First-principles data

According to DFT (PBEsol), nickel oxide (NiO) (space group R-3m) has a computed widest gap in the density of states around E_F of 0.726 eV and a computed gap between the highest occupied and lowest unoccupied levels of 0.726 eV. When it is measured, the band gap is 4.0 eV (powder, O K-edge x-ray emission and absorption).
At the HSE12 level, Cu2S3Si (space group Fdd2) shows a computed widest gap in the density of states around E_F of 2.636 eV and a computed gap between the highest occupied and lowest unoccupied levels of 2.636 eV. In the lab, Cu2S3Si (phase not stated) shows a band gap of 2.56 eV.
At the hybrid DFT (HSE06) level, Sb_S (next to 1 Bi and 2 In) in Bi2IInS4 (space group C2/m) (1 out of 24) shows a computed widest gap in the density of states around E_F of 0.752 eV, a computed gap between the highest occupied and lowest unoccupied levels of 0.538 eV, a net spin magnetisation per cell of 1 μ_B and a largest local magnetic moment (spin contribution) of 0.203 μ_B.
At the GW (G0W0 from HSE06) level, hafnium trisulfide (HfS3) (space group P21/m) shows a computed widest gap in the density of states around E_F of 2.269 eV and a computed gap between the highest occupied and lowest unoccupied levels of 2.269 eV. In the lab, it shows an optical gap of 2.8 eV (ZrSe3 type, optical absorption).